## antifluorite Li2Te, under biaxial strain of -0.5% in the (001) plane
HSE06 results
theoretical VBM–CBM gap: 3.15 eV

## Ba4AsSe2Br (space group P2/m, No. 10)
HSE06 results
theoretical Eg (direct): 1.130 eV

## AgCuAl2S4 (space group I-42m)
HSE06 results
theoretical Eg (direct): 2.635 eV
hole effective mass (harmonic mean over directions): 0.650 m0

## HfTi4S4Se6 (space group P3m1)
rVV10 results
c33: 40.52 GPa
c44: 12.15 GPa
Poisson's ratio from the Hill-averaged bulk and shear moduli: 0.246

## Si3CSn2 (space group Imm2), +0.75% biaxial strain in the (100) plane
HSE03 results
theoretical VBM–CBM gap: 0.00 eV

## Ag2PbCdCl6 (space group R3)
LDA results
ΔEf: -1.14 eV/atom

## RbBiO2 (space group C2/c, No. 15)
r2SCAN results
⟨ε∞⟩: 3.712
long-wavelength refractive index n∞ averaged over polarisation directions: 1.927

## BiCuSeO (space group P4/nmm, No. 129), at p = 3 GPa
HSE06 results
theoretical VBM–CBM gap: 1.33 eV
experiment: BiCuSeO (ZrSiCuAs type, P4/nmm) at ambient pressure: band gap 0.82 eV

## AcGaF6 (space group R-3m, No. 166), at p = 8 GPa
r2SCAN results
lowest optical phonon frequency at Γ (imaginary shown as negative): -100.0 cm^-1
⟨ε∞⟩: 2.543
long-wavelength refractive index n∞ averaged over polarisation directions: 1.595
optical birefringence (extraordinary minus ordinary): 0.021

## WNb2C2Si (space group P6_3/mmc, No. 194)
PET-OMat-S (machine-learned potential) results
compression modulus: 228 GPa

## Lu2S2Te (space group Immm)
LAK results
theoretical Eg (direct): 2.584 eV

## SrBiAsO6 (space group P312, No. 149), under biaxial strain of +1.2% in the (0001) plane
r2SCAN results
volume: 14.4 Å3/atom

## IrPdO4 (space group Cmmm, No. 65), under biaxial strain of +1.5% in the (001) plane
HSE06 results
volume: 10.7 Å3/atom

## B2 CoZr
MS-B86bl results
remark: not the ground state
DOS within ~0.2 eV of EF: 0.585 states/eV per atom
avg. Fermi velocity vF: 5.264 10⁵ m/s
spin polarization near the Fermi level: 53.22 %
largest atomic spin magnetic moment: 1.395 μB

## Ti4Al (space group I4/m)
r2SCAN-L results
DOS within ~0.2 eV of EF: 1.294 states/eV per atom

## HfZrV10 (space group C2/m, No. 12), under biaxial strain of -1.6% in the (001) plane
HSE06 results
volume: 14.6 Å3/atom

## Ca2MgBiAs (space group Cmc2_1, No. 36)
PBEsol results
aggregate shear-wave velocity VS: 2.385 km/s
Debye temperature from elastic constants: 261.8 K

## Sb2Se3 (space group P2_1/m, No. 11)
HSE06 results
length of lattice vector a: 6.919 Å
cell length b: 4.007 Å
density ρ: 5.330 g cm⁻³
mean nearest-neighbour distance: 2.675 Å
lattice parameter β (conventional cell): 97.17 degrees
experiment: Sb2Se3 (orthorhombic, Pnma): density 5.81 g/cm³

## Rb2Zn2OSeS (space group Cm, No. 8)
HISS results
volume: 23.0 Å3/atom

## AgTlInAlF6 (space group F-43m, No. 216)
r2SCAN results
remark: doubtful
hole effective mass (harmonic mean over directions): 1.880 m0

## Ca2PtAu5Al4 (space group Cmmm, No. 65)
PBEsol results
remark: doubtful: the cell and its end members may not have kept one structure
CaPt3Al2–CaAu3Al2 mixing energy (P6/mmm endmembers as reference): 7.045 meV per atom

## hexagonal-diamond Ge (space group P63/mmc), started as lonsdaleite
r2SCAN results
E − E(diamond structure): 19.15 meV per atom

## Si2Br (space group R-3m, No. 166)
HSE06 results
theoretical Eg (direct): 2.317 eV

## SbSeCl (space group P6_3mc, No. 186)
PET-OMat-S+D3(BJ) (machine-learned potential) results
ΔEf: -0.65 eV/atom

## Sn3Mg3Se5Te (space group P3m1, No. 156)
r2SCAN results
theoretical VBM–CBM gap: 0.92 eV

## TiNbCSi (space group Pmm2, No. 25)
HSE06 results
ΔEf: -0.34 eV/atom

## Cd2Zn4TeSSe4 (space group P1, No. 1)
HSE06 results
remark: doubtful: it includes the strain energy of another functional's geometry
CdZn2SSe2–CdZn2TeSe2 mixing energy (Cm endmembers as reference): 6.929 meV per atom

## BaMgPH (space group P3m1, No. 156)
PBEsol results
static k value: 15.8

## B3NP2 (space group Imm2), +3.6% uniaxial strain along [001]
PBEsol results
volume: 9.7 Å3/atom

## Pt (space group P6_3/mmc, No. 194)
LDA+SOC results
volume: 14.8 Å3/atom
experiment: Pt (Fm-3m): volume 15.08 Å³/atom (diffraction)

## Cs2CaCd2Se4 (space group C2/m), -2% biaxial strain in the (010) plane
PET-OMAD-S (machine-learned potential) results
strain energy: 3.604 meV per atom
mean biaxial stress (tension positive): -0.954 GPa

## La2GaCoO6 (space group R-3, No. 148)
r2SCAN results
ΔEf: -2.77 eV/atom